DFT results

La6Cd3In in Pmm2; DFT (r2SCAN); wavenumber of the lowest-lying optical phonon at the Brillouin zone centre (negative if imaginary) 14.75 cm^-1
O8PVY2 in I-4m2, no. 119; DD-RSH-CAM; calculated band gap 6.68 eV
WC-type CMo, +1% biaxial strain in the (0001) plane; HSE03; wavenumber of the lowest-lying optical phonon at the Brillouin zone centre (negative if imaginary) 527.4 cm^-1
Cu2S3Si in Cmc21, no. 36, -3% biaxial strain in the (001) plane, other dimensions held; SevenNet-l3i5 (machine-learned potential); wavenumber of the lowest-lying optical phonon at the Brillouin zone centre (negative if imaginary) 68.26 cm^-1
CoMnSe4Zn2 in P-42m, no. 111, +0.75% uniaxial strain along [001]; AM05; net magnetic moment μ 0.94 Bohr magnetons per atom
AgBa2P in R-3m, no. 166; TASK; hole eff. mass (directional harmonic avg.) 1.283 m_0
AlB2Sb3 in P3m1, no. 156; PET-MAD-S 1.6 (machine-learned potential); mean atomic volume 21.6 Å³/atom
HfO8W2 in P-3m1, no. 164, +1.6% biaxial strain in the (0001) plane; optB88-vdW (remark: doubtful: it relaxed to a cell whose proportions differ from the given one's by over 8%); calculated band gap 3.72 eV
AlGa2InSb4 in I-4, no. 82, +3% uniaxial strain along [110]; DFT (PBEsol) (remark: without LO-TO splitting); highest-frequency Γ mode without LO–TO splitting 294 cm^-1
F5KNa4 in R-3m, no. 166; r2SCAN+SOC; formation energy per atom -2.92 eV/atom
As2CaMn2 in P-3m1, no. 164, +2% biaxial strain in the (0001) plane; hybrid DFT (HSE06) (remark: not the ground state; without LO-TO splitting); highest-frequency Γ mode without LO–TO splitting 213 cm^-1
Cd7S6Se in R3m, no. 160; Stillinger-Weber (force field); shear modulus (VRH average) 39.86 GPa; Hill-averaged Young's modulus 97.88 GPa; c11 115.8 GPa; c12 33.80 GPa; c13 30.09 GPa; c33 119.7 GPa
SrZrO3 in R3c; PET-OMAD-S (machine-learned potential); mean atomic volume 13.7 Å³/atom; vs experimental value: SrZrO3 (Pnma): volume 13.79 Å³/atom (diffraction)
Cl4SSc4Se3 in Fmm2, no. 42, +2% biaxial strain in the (001) plane; r2SCAN+D3(BJ); calculated band gap 1.91 eV
TaGa in Cmcm; r2SCAN+rVV10; electronic density of states near the Fermi level (within about 0.2 eV) 0.207 states/eV per atom; mean magnitude of the group velocity on the Fermi surface 5.402 10⁵ m/s
F2NbS2 in P-1, no. 2; r2SCAN+D3(BJ); conduction-band effective mass 2.18 m_0
N3TaTiV in P3, no. 143; DFT (PBEsol); B0 288 GPa
ThO2 in Fm-3m, -0.75% uniaxial strain along [111]; MS0; mean atomic volume 14.4 Å³/atom; vs experimental value: unstrained ThO2 (Fm-3m): volume 14.57 Å³/atom (diffraction)
CsCuAlF6 in C2; DFT (PBEsol) (remark: without LO-TO splitting); highest-frequency Γ mode without LO–TO splitting 614 cm^-1
Al2InN3 in I-4m2, no. 119, at 10 GPa; ωB97X; calculated minimum vertical band gap 8.455 eV
InGaAlSb3 in Pmm2; PET-OMat-S (machine-learned potential); elastic-constant Debye temperature TD 227.3 K
VNb in Fd-3m, on the lattice of TaNb; hybrid DFT (HSE06); electronic density of states near the Fermi level (within about 0.2 eV) 0.784 states/eV per atom; spin polarization around the Fermi energy 14.83 %
BaBr2O2PbZn in Cm, no. 8; SevenNet-l3i5 (machine-learned potential) (remark: without LO-TO splitting); highest-frequency Γ mode without LO–TO splitting 613 cm^-1
C2SiW in R3m, no. 160; DFT (PBEsol); B0 233 GPa